{"formula": "monoclinic SrPSe3", "sg": "P2_1/c", "case": "(110) slab, 9.2 Å film", "xc": "HSE06", "ionization energy [eV]": 4.93}
{"formula": "ZrS2I2", "case": "Cl atom occupying an I lattice site in a sheet, 1 in 12", "xc": "r2SCAN+D3(BJ)", "ionization energy [eV]": 6.36}
{"formula": "CuGeSiP3", "case": "(010) slab, about 8 Å thick (on the ordered crystal's own axes)", "xc": "vdW-DF3-opt1", "ionization energy [eV]": 5.29}
{"formula": "NiPS", "sg": "P21/c", "case": "(010) surface, 5.5 Å film", "xc": "HSE12s", "ionization energy [eV]": 5.58}
{"formula": "monoclinic Be2ZnSe3", "sg": "Cc", "case": "(010) slab, 11.3 Å film", "xc": "HSE06", "ionization energy [eV]": 6.39}
{"formula": "triclinic Lu4Hf3O12", "sg": "P-1", "case": "(001) slab, 12.4 Å film", "xc": "HSE06", "ionization energy [eV]": 6.74}
{"formula": "Sr2GdO4", "sg": "Pbam", "case": "(100) surface, 9.2 Å film", "xc": "r²SCAN", "ionization energy [eV]": 5.21}
{"formula": "monoclinic Pb4Se3Te", "sg": "P2_1/m", "case": "(100) slab, 10.1 Å film", "xc": "vdW-DF3-opt2", "remark": "doubtful: the cells may differ in a second way, such as a distortion that only some of them made, so their differences needn't come from the stated change", "ionization energy [eV]": 4.78}
{"formula": "Ag2O3", "sg": "Fdd2", "case": "(110) surface, 16.2 Å film", "xc": "PBEsol", "ionization energy [eV]": 6.24}
{"formula": "monoclinic LaTl5S4", "sg": "C2/m", "case": "(100) slab, 16.6 Å film", "xc": "PBEsol", "ionization energy [eV]": 4.76}
{"formula": "monoclinic Hg3Zn2Se2Te3", "sg": "Cm", "case": "(010) slab, 8.7 Å film", "xc": "HSEsol", "ionization energy [eV]": 5.66}
{"formula": "orthorhombic lithium zinc germanate (Li2ZnGeO4)", "sg": "Pmn2_1", "case": "(110) slab, 8.2 Å film", "xc": "LDA", "ionization energy [eV]": 6.34}
{"formula": "tetragonal AuSnSb2", "sg": "I-42d", "case": "(110) slab, 9.0 Å film", "xc": "TASK", "ionization energy [eV]": 4.46}
{"formula": "SrO", "sg": "P63/mmc", "case": "(10-11) surface, 14.9 Å film", "xc": "rMS-RPBEl", "ionization energy [eV]": 4.19}
{"formula": "monoclinic Ge2STe", "sg": "P2_1/m", "case": "(010) slab, 10.0 Å film", "xc": "rSCAN", "ionization energy [eV]": 5.09}
{"formula": "orthorhombic MgCdS2", "sg": "Pna2_1", "case": "(010) slab, 4.1 Å film", "xc": "TPSS", "ionization energy [eV]": 6.39}
{"formula": "tetragonal Rb2NaLaF6", "sg": "I4/m", "case": "(100) slab, 9.5 Å film", "xc": "r²SCAN", "ionization energy [eV]": 6.68}
{"formula": "tetragonal tin monosulfide (SnS)", "sg": "I4/m", "case": "(100) slab, 11.1 Å film", "measured": "SnS (Pnma): ionisation energy = 4.71 eV (single crystal, (100) face, XPS valence band edge and secondary electron cutoff)", "xc": "LAK", "ionization energy [eV]": 5.28}
{"formula": "Tl2CdGeSe4", "sg": "I-42m", "case": "(001) surface, 10.0 Å film", "xc": "HSE06", "ionization energy [eV]": 5.57}
{"formula": "cotunnite (lead(II) chloride)", "sg": "Pnma", "case": "(110) slab, 7.2 Å film", "xc": "PBEsol", "ionization energy [eV]": 6.54}
{"formula": "orthorhombic Cd2OSe", "sg": "Pnma", "case": "(100) slab, 6.0 Å film", "xc": "PBEsol", "ionization energy [eV]": 4.96}
{"formula": "Cd5STe4", "sg": "Cm", "case": "(010) surface, 9.0 Å film", "xc": "HSE06", "ionization energy [eV]": 5.90}
{"formula": "orthorhombic scandium(III) sulfide (Sc2S3)", "sg": "Fddd", "case": "(010) slab, 7.7 Å film", "xc": "r²SCAN", "ionization energy [eV]": 5.71}
{"formula": "orthorhombic MgSn2O3", "sg": "Pmm2", "case": "2D sheet, 1 layer", "xc": "HISS+SOC", "remark": "doubtful", "ionization energy [eV]": 5.11}
{"formula": "monoclinic ZrTeS4", "sg": "P2/m", "case": "2D sheet, 1 layer", "xc": "rVV10", "ionization energy [eV]": 6.29}
{"formula": "monoclinic RuOsTe4", "sg": "P2/m", "case": "(110) slab, 9.6 Å film", "xc": "PBEsol", "ionization energy [eV]": 4.51}
{"formula": "monoclinic MgAl2GeO6", "sg": "C2/c", "case": "(001) slab, 10.0 Å film", "xc": "HISS", "ionization energy [eV]": 8.89}
{"formula": "Ga2PAs", "sg": "R-3m", "case": "(11-20) surface, 9.8 Å film", "xc": "HSE06", "ionization energy [eV]": 5.31}
{"formula": "KN3", "sg": "R-3m", "case": "(11-20) surface, 10.3 Å film", "xc": "N12-SX", "ionization energy [eV]": 5.48}
{"formula": "orthorhombic La3PAs2", "sg": "Immm", "case": "(001) slab, 12.9 Å film", "xc": "r²SCAN", "ionization energy [eV]": 3.48}
{"formula": "rhombohedral MgCd2Zn2Se5", "sg": "R3m", "case": "(11-20) slab, 6.2 Å film", "xc": "r²SCAN", "ionization energy [eV]": 5.95}
{"formula": "hexagonal YH3O3", "sg": "P6_3/m", "case": "(10-10) slab, 10.8 Å film", "xc": "PBEsol", "ionization energy [eV]": 5.67}